## GaYBa2Te5 (space group Cmc21)
HSE06 with spin-orbit coupling results
share of the conduction edge's spins on one axis in HSE06: 93 %
spin splitting at the conduction edge in HSE06: 15 meV
band gap with spin-orbit coupling in HSE06: 0.82 eV
share of the valence edge's spins on one axis in HSE06: 51 %
spin splitting at the valence edge in HSE06: 2 meV
linear coefficient of the valence edge's spin splitting in HSE06: 0.1421 eV Å
lab value: band gap 1.08 eV (powder, diffuse reflectance)

## AsTeSe2 (space group P1)
HSE06 with spin-orbit coupling results
share of the conduction edge's spins on one axis in HSE06: 79 %
spin splitting at the conduction edge in HSE06: 120 meV
band gap with spin-orbit coupling in HSE06: 0.98 eV
spin splitting at the valence edge in HSE06: 36 meV
linear coefficient of the conduction edge's spin splitting in HSE06: 0.462 eV Å
overall share of the conduction edge's spins on one axis in HSE06: 79 %